First-principles data

Task: estimate the r2SCAN+rVV10 result for CrTlS2 in P-3m1.
Answer: largest site-resolved magnetic moment 2.79 μB, saturation magnetic polarisation J_s 0.00 T and energy by which FM order is favored over the best competing order -2 meV per magnetic atom
Experimentally, CrTlS2 (phase not stated) has a saturation moment per atom of 0.497 μB (powder, 3 K).

Q: What does r2SCAN+rVV10 give for OsW3C3 in P3m1?
A: The atomic volume is 10.9 Å3/atom.

Task: estimate the r2SCAN+rVV10 result for penroseite (NiSe2).
Answer: atomic volume 17.9 Å3/atom
Experimentally, it has a volume of 17.67 Å³/atom (diffraction).

Task: estimate the r2SCAN+U result for FeSbO2F2 in C2/c.
Answer: largest site-resolved magnetic moment 4.03 μB, saturation magnetic polarisation J_s 0.00 T and energy by which FM order is favored over the best competing order -72 meV per magnetic atom

Q: What does PBEsol+DMFT at 600 K, paramagnetic give for Cr2BaO4 in P2_1/m (double counting: following, kelvin: 600)?
A: The paramagnetic DFT+DMFT gap is 2.9 eV, the largest persistent on-site moment along one axis in the paramagnetic DMFT solution is 2.9 μB and the largest unscreened (instantaneous) local moment along one axis within DMFT is 3.06 μB.

Task: estimate the r2SCAN+rVV10 result for Mo2Cs3Cl9 in P-3m1.
Answer: net magnetic moment μ 0.00 μB/atom

Task: estimate the r2SCANh result for Zn2Ag2TeO6 in C2/m.
Answer: calculated minimum direct band gap 2.09 eV, calculated band gap including spin-orbit coupling 1.95 eV, mass per unit volume 6.23 g/cm^3 and energy relative to competing phases 27 meV/atom

Task: estimate the GGA-PBEsol result for hessite (Ag2Te).
Answer: atomic volume 21.8 Å3/atom
Measurements on it find a volume of 22.61 Å³/atom (diffraction).

Q: What does HSE give for CsCrF3 in I4/mcm?
A: The FM-state bandgap (HSE06) is 3.70 eV.

Q: What does r2SCAN+rVV10 give for KBrF6 in R-3m?
A: The atomic volume is 14.5 Å3/atom.

Task: estimate the r²SCAN result for gunningite (ZnSO4·H2O).
Answer: ΔH_f -1.43 eV atom⁻¹
Experiment gives it a formation enthalpy of -310.6 kcal/mol for ZnSO4(H2O) (298 K).

Q: What does r²SCAN give for SnMgN2 in I4_1/amd?
A: The calculated band gap E_g is 2.22 eV.
In experiments on SnMgN2 (alloy, Fm-3m), the band gap is 2.3 eV.